Simulation summary

NiCuLiF₄ in Imma | PBE+U | magnetization M: 0.29 μ_B/atom
Hf₂CaBaO₆ in P4/mmm | LAK | average electron effective mass: 0.52 m_0
half-Heusler SnPdZr | optB88-vdW | Poisson's ratio (Voigt–Reuss–Hill average): 0.301 | vL (polycrystal): 4.836 km s⁻¹ | transverse sound velocity vt of the polycrystalline aggregate: 2.579 km s⁻¹ | Debye characteristic temperature from elastic data: 305.5 K
magnesium tin nitride in P4̄m2 | PET-OMat-S (machine-learned potential) | E_f: -0.38 eV per atom
ZnCdMg₂S₄ in Pm, +2.25% biaxial strain in the (010) plane | GGA-PBEsol | unit cell dimension a: 7.028 Å | length of lattice vector b: 3.892 Å | lattice constant c: 7.069 Å | crystal density: 3.235 g cm⁻³ | average nearest-neighbor distance: 2.414 Å | minimum distance from Zn to its nearest neighbors: 2.364 Å
elemental manganese in I4/mmm | GGA-PBE | magnetization M: 0.00 μ_B/atom
bismuth antimonide in R3m | GGA-PBEsol | volume per atom: 32.2 A^3/atom
purple gold (AuAl₂), +1.6% uniaxial strain along [001], other dimensions held | PBE+D3(BJ) | average DOS within approximately ±0.2 eV of the Fermi level: 0.304 states/eV per atom | Fermi velocity averaged over the Fermi surface: 10.87 10⁵ m/s | ΔE vs. the undeformed cell: 2.007 meV per atom | uniaxial stress σ (positive in tension): 2.250 GPa
ordered CsI₀.₅Br₀.₅ in Fm3̄m, -0.8% biaxial strain in the (001) plane | GGA-PBEsol | volume per atom: 42.0 A^3/atom
CuInO in Aem2, -1% uniaxial strain along [100] | revPBE | volume per atom: 18.5 A^3/atom
yttrium monofluoride, 2D form | DFT-LDA | average DOS within approximately ±0.2 eV of the Fermi level: 1.749 states/eV per atom
BiScBa₂O₆ in P4/mmm | GGA-PBE | crystal density: 6.753 g cm⁻³ | average nearest-neighbor distance: 2.265 Å | unit cell dimension a: 4.254 Å | lattice constant c: 8.487 Å | average distance from the Bi site to its 6 nearest neighbors: 2.114 Å
yttrium nickel borocarbide in I4/mmm, -3% uniaxial strain along [001] | GGA-PBEsol | average DOS within approximately ±0.2 eV of the Fermi level: 0.405 states/eV per atom | ΔE vs. the undeformed cell: 5.259 meV per atom
GeBiSbTe₄, 2D form | r2SCAN meta-GGA (remark: doubtful) | EA: 4.10 eV
Co₅RuZrGe₆ in Cmm2 | GGA-PBEsol | unit cell dimension a: 4.980 Å | length of lattice vector b: 8.912 Å | lattice constant c: 7.724 Å | crystal density: 8.938 g cm⁻³ | average nearest-neighbor distance: 2.429 Å | minimum distance from Zr to its nearest neighbors: 2.632 Å
InGaY2N4 in P-42m, +1.5% biaxial strain in the (100) plane, other dimensions held | GGA-PBE | ΔE vs. the undeformed cell: 5.406 meV per atom | mean in-plane stress (negative in compression): 3.564 GPa
Sr3ZnO4 in Pm-3m | GGA-PBEsol | volume per atom: 15.4 A^3/atom
lanthanum aluminum germanide in I4₁md | SevenNet-l3i5 (machine-learned potential) | volume per atom: 23.7 A^3/atom; vs observed: volume = 23.23 Å³/atom (diffraction)
gray antimony (Sb), at 6 GPa | PBE+D3 (remark: doubtful) | average DOS within approximately ±0.2 eV of the Fermi level: 0.165 states/eV per atom
MgCd₂BeSe₄ in Pmm2 | HSE06@PBE | calculated minimum direct band gap: 2.368 eV
tin(IV) oxide in Imma | GGA-PBEsol | E_f: -1.47 eV per atom; vs observed: SnO2 (tetragonal, P42/mnm): formation enthalpy = -577.63 kJ/mol (298 K)
Sn₂WZrSe₄S₄ in C2/m, -0.75% biaxial strain in the (100) plane | r2SCAN meta-GGA | maximum first-shell bond length around zirconium: 2.713 Å | perpendicular strain ε⊥ along the (100) normal: 0.656 %
CoZr3Ni2Si3 in P3m1 | r2SCAN meta-GGA | volume per atom: 16.5 A^3/atom
In₂ScB₃N₆ in P31m | GGA-PBEsol | volume per atom: 10.0 A^3/atom